Computed values

According to LDA, Cd3Hg2Zn3S8 (space group P3m1) (at 3 GPa) has a volume of 21.6 Å3/atom.

According to GGA-PBEsol, YLuZrP₃ (space group Cmcm, no. 63) (remark: doubtful: it relaxed to a cell whose proportions differ from the given one's by over 8%) has a volume of 19.8 Å3/atom.

According to r²SCAN, TiW2Pt2Al3 (space group P4mm) has a volume of 15.1 Å3/atom.

According to BLYP, NbMo₅ (space group P4/mmm, no. 123) has a volume of 16.8 Å3/atom.

According to PET-OMAD-S (machine-learned potential), perovskite KZnF3 (space group Pm-3m) has a volume of 13.3 Å3/atom. Experimentally, it has a volume of 13.29 Å³/atom (diffraction).

According to PET-OMAD-S (machine-learned potential), Pt₃Ir₃GeSi₂ (space group P6̄2m, no. 189) has a volume of 14.3 Å3/atom.

According to r²SCAN, Sr₆Mg₃Zn₂Cu (space group Cmmm, no. 65) has a volume of 32.4 Å3/atom.

According to GGA-PBEsol, TaFeNiAl (space group I4̄m2, no. 119) has a volume of 12.9 Å3/atom.

At the r²SCAN level, Na₂CuTaS₄ (space group I4̄2m, no. 121) shows a volume of 23.9 Å3/atom.

At the r2SCAN+rVV10 level, SnO (space group Pmn21) shows a volume of 19.0 Å3/atom. In experiments on SnO (P4/nmm), the volume is 17.46 Å³/atom (diffraction).

According to r²SCAN, Ca₃SbBrCl₂ (space group P4/mmm, no. 123) has a volume of 30.9 Å3/atom.

At the r2SCAN+rVV10 level, ZrTiGeS₆ (space group P3m1, no. 156) shows a volume of 20.6 Å3/atom.

According to rev-vdW-DF2, 2H-tungsten disulfide (uniaxially strained by -1.5% along [11̄00]) has a volume of 17.8 Å3/atom. As measured, unstrained WS2 (P63/mmc) has a volume of 17.68 Å³/atom (diffraction).

According to r²SCAN, K3ClBr2 (space group P-3m1) (at 2 GPa) has a volume of 31.3 Å3/atom.

According to rMS-RPBEl, CaCdSn (space group P6₃mc, no. 186) has a volume of 27.0 Å3/atom.

At the GGA-PBEsol level, MgAsO₃ (space group R3̄, no. 148) shows a volume of 10.6 Å3/atom.